Simulation summary

| formula | space group | functional | volume [A^3/atom] | expt. |
|---|---|---|---|---|
| Y₃ThFe₈ | R3m | r2SCAN meta-GGA | 16.7 | - |
| Mn₃Co₄Ge | R3̄m | r2SCAN meta-GGA | 11.5 | - |
| YAlTeO6 | P-31c | r2SCAN+rVV10 | 11.8 | - |
| chalcopyrite TlCuS₂ | I4̄2d | r2SCAN meta-GGA | 22.3 | volume 21.87 Å³/atom (diffraction) |
| Er₂Cu(SO₄)₂(SeO₃)₂ | P1̄ | r2SCAN+U | 13.0 | - |
| MgZrN₂ | I4₁/amd | r2SCAN meta-GGA | 11.4 | - |
| Y₅Ge₆ | Cmmm | r2SCAN+rVV10 | 22.1 | - |
| MgBe2H6 | Ibam | r2SCAN+rVV10 | 9.4 | - |